MACE-MPA-0 (machine-learned potential) run on B4AlP4As [Imm2] finished: Debye temperature (elastic) = 603.1 K
DFT (PBEsol) run on fcc cobalt finished: Debye temperature (elastic) = 546.1 K; vs measured: Debye temperature 410 K (cubic)
PET-OMAD-S (machine-learned potential) run on In4PSb3 [Pmm2] finished: Debye temperature (elastic) = 201.4 K
r2SCAN meta-GGA run on hafnium tantalum carbide (HfTaC2) [P4/mmm] finished: Debye temperature (elastic) = 585.9 K
PET-OMat-S (machine-learned potential) run on iron cobalt lead carbide (Fe3Co3Pb2C2) [P-4m2] finished: Debye temperature (elastic) = 351.9 K
GFN1-xTB (tight binding) run on Ga4AlAs5 [I-4m2] finished: Debye temperature (elastic) = 283.5 K
PET-MAD-S 1.6 (machine-learned potential) run on zinc-blende magnesium selenide finished: Debye temperature (elastic) = 259.8 K
DFT (PBEsol) run on zirconium silicate (ZrSiO4) [Cmmm] finished: Debye temperature (elastic) = 774.0 K; vs measured: ZrSiO4 (I41/amd): Debye temperature 718 K (single crystal, from elastic constants, mean sound speed from measured single-crystal elastic constants)
PET-OMAD-S (machine-learned potential) run on Ge11Si [Cm] finished: Debye temperature (elastic) = 330.5 K
DFT-LDA run on NaCl-type cadmium sulphide finished: Debye temperature (elastic) = 313.7 K; vs measured: CdS (wurtzite, P63mc): Debye temperature 220 K
r2SCAN meta-GGA run on CdZnSnO4 [Pmma] finished: Debye temperature (elastic) = 405.6 K
PBEsol+D3(BJ) run on gallium nitride (GaN) finished: Debye temperature (elastic) = 598.0 K; vs measured: Debye temperature 600 K (wurtzite)